[rev-vdW-DF2] As4CsFO6 (P1, #1): atomic volume = 18.5 Å³ per atom
[r2SCAN] TlMgBr3 (P63/mmc): atomic volume = 30.2 Å³ per atom
[r²SCAN+rVV10] KMnSb (P4/nmm): atomic volume = 28.9 Å³ per atom; vs measured: volume = 29.00 Å³/atom (diffraction)
[r²SCAN+rVV10] Cs2AlCl5 (C2/m): atomic volume = 31.2 Å³ per atom
[r2SCAN] Ca2ErRh2 (Immm, #71): atomic volume = 23.6 Å³ per atom
[r2SCAN] Co5Y (P-3m1, #164): atomic volume = 14.5 Å³ per atom; vs measured: Co5Y (P6/mmm): volume = 14.06 Å³/atom (diffraction)
[PBE] BrCuO2Sr2 (R-3m, #166): atomic volume = 22.8 Å³ per atom; vs measured: volume = 22.21 Å³/atom (diffraction)
[PBE] manganese hexafluorotitanate (R-3, #148): atomic volume = 15.8 Å³ per atom